Simulation summary

Formula	Space group	System	Functional	Remark	Result	lab value
CrTa2TiW2	C2/m	-	r2SCAN meta-GGA	-	E_f 0.0 eV/atom	-
Ag3AsCa3P2	P-6	-	PET-OMat-S (machine-learned potential)	-	VRH shear modulus G 38.14 GPa; VRH Young's modulus 95.37 GPa; elastic modulus C11 113.7 GPa; elastic modulus C12 39.59 GPa; elastic modulus C13 38.39 GPa; elastic modulus C33 112.6 GPa	-
ordered In0.5Ga0.25Al0.25P	P3m1	P3m1 ordering, 40% unlike pairs	GFN1-xTB (tight binding)	-	cell volume per atom 24 Å3/atom	-
rhombohedral silver antimony telluride	-	-	DFT (PBEsol)	-	cell volume per atom 27 Å3/atom	AgSbTe2 (P4/mmm): volume = 27.91 Å³/atom (293 K, diffraction)
PdSi4Ti	F222	at 20 GPa	DFT (PBEsol)	-	cell volume per atom 13 Å3/atom	-
VCo2NiSi2	Pmc21	-	revPBE	-	net magnetization 0.3 μB/atom	-
Gd6Pt13Al4	Im-3m	-	PBE+U	-	E_f -1.1 eV/atom	-
Cs2LiO4V	Cmc2_1	biaxial ε_∥ = +1%, (001) plane	PBE+U	doubtful	harmonic average of the effective mass of holes over crystal directions 7.180 m0	-
Hg2S6SeZn5	R3m	biaxial ε_∥ = -1.5%, (0001) plane	MACE-MPA-0 (machine-learned potential)	-	cell volume per atom 22 Å3/atom	-
As2K2Ni	Cmcm	-	DFT (PBE)	-	E_f -0.4 eV/atom	-
ordered CdS0.8Se0.2	C2/m	-	SevenNet-l3i5 (machine-learned potential)	-	VRH shear modulus G 28.38 GPa; VRH Young's modulus 74.72 GPa; Poisson's ratio ν_H in the Hill approximation 0.317; polycrystalline longitudinal sound velocity 4.216 km/s; isotropic aggregate V_S 2.184 km/s; θ_D^el 261.9 K	-
Li2AuGe	F-43m	-	PET-MAD-S 1.6 (machine-learned potential)	-	cell volume per atom 15 Å3/atom	volume = 14.68 Å³/atom (diffraction)